First-principles data

niobium diselenide (space group P6₃/mmc), atomically thin sheet, 4 ML / r2SCAN+D3(BJ)-ATM / workfunction 5.7 eV [lab value: NbSe2 (P63/mmc): work function 5.9 eV]
delta′-dititanium nitride, (001) face, 8.8 Å thick / r2SCAN / workfunction 3.6 eV
NiCuSe2S2 (space group P2/m), (110) surface, 8.7 Å film / PBEsol / workfunction 5.0 eV
FeNiAs₄ (iron nickel arsenide) (space group R3̄m), (112̄0) face, 4.1 Å thick / PBEsol (remark: doubtful) / workfunction 4.8 eV
intermetallic CoCu (space group P3̄m1), (101̄0) face, 8.6 Å thick / PBEsol / workfunction 4.9 eV
MoNiSi (molybdenum nickel silicide) (space group F4̄3m), (110) face, 7.9 Å thick / PBE / workfunction 4.7 eV
Co (space group Fm-3m), (001) surface, 20.8 Å film / PW91 / workfunction 4.3 eV [lab value: Co (fcc, Fm-3m): work function 5 eV]
Hf3TiC2N2 (space group P4mm), (110) surface, 6.8 Å film / r2SCAN / workfunction 3.0 eV